hexagonal Y2ScAlO6 (yttrium scandium aluminum oxide) (P-6m2); GW (G₀W₀@PBEsol); computed band gap: 5.54 eV
ε-SnAg3 (Pmmn); PBE+SOC; density of states within about 0.2 eV of the Fermi level: 0.279 states/eV per atom
orthorhombic ordered W0.75Mo0.25S2 (Imm2), +2% biaxial strain in (010), no Poisson relaxation; GFN1-xTB (tight binding); computed smallest direct gap: 1.335 eV; vs measured: W0.75Mo0.25S2 (alloy, P63/mmc): band gap = 2.27 eV (1 layer, 300 K, scanning tunnelling spectroscopy)
monoclinic Hf3SnO8 (hafnium tin oxide) (P2/m), 3 GPa; mBJ; mean electron effective mass: 0.72 m_e
tetragonal ordered AlP0.25Sb0.75 (P-4m2); GGA-PBEsol; density: 3.896 g/cm³; mean distance to the nearest neighbour: 2.573 Å; lattice constant a: 4.239 Å; lattice constant c: 11.96 Å; mean distance from the Al site to its 4 nearest neighbours: 2.597 Å
TaNbO5 (P21/m), +1.6% biaxial strain in the (001) plane; PET-MAD-S 1.6 (machine-learned potential); volume: 14.1 Å³/atom
hexagonal Mg2WB6 (magnesium tungsten boride) (P6/mmm); GGA-PBEsol; volume: 9.1 Å³/atom
orthorhombic ordered In0.75Ga0.25P0.75As0.25 (Ima2); MACE-MPA-0+D3(BJ) (machine-learned potential); energy relative to the Pm order: -9.982 meV/atom
BiSbS3, 2D sheet, biaxially strained in plane by +1.5%; GGA-PBE; mean distance to the nearest neighbour: 2.771 Å; height between the outermost atoms: 6.474 Å; shortest distance from Sb to its first shell of neighbours: 2.707 Å; longest distance from Sb to its first shell of neighbours: 2.940 Å
cubic intermetallic MoAu7 (Fm-3m); PET-OMat-S (machine-learned potential); shear modulus (Hill average): 15.11 GPa; Young's modulus (Hill average): 43.65 GPa; elastic constant C11: 143.9 GPa; elastic constant C12: 123.6 GPa; elastic constant C44: 19.74 GPa; Poisson's ratio (Hill average): 0.444
silver (Ag); DFT-LDA (remark: doubtful); density of states within about 0.2 eV of the Fermi level: 0.263 states/eV per atom
tetragonal BaPbZr2O6 (barium lead zirconium oxide) (P4/mmm), 3 GPa; GGA-PBEsol; computed band gap: 3.35 eV
Sc2AgCuCl8 (P-4); GGA-PBEsol; volume: 27.4 Å³/atom
ZrPtGe (F-43m); GGA-PBEsol; elastic constant C44: 78.72 GPa
rhombohedral scandium chromite (ScCrO3) (R3c); MACE-MPA-0 (machine-learned potential); volume: 11.0 Å³/atom
hexagonal TaSiC2 (P63mc), P3m1 chemical order, 50% hetero-pairs; GGA-PBE; density of states within about 0.4 eV of the Fermi level: 0.360 states/eV per atom; energy relative to the P3m1 order with 25% unlike pairs: 84.12 meV/atom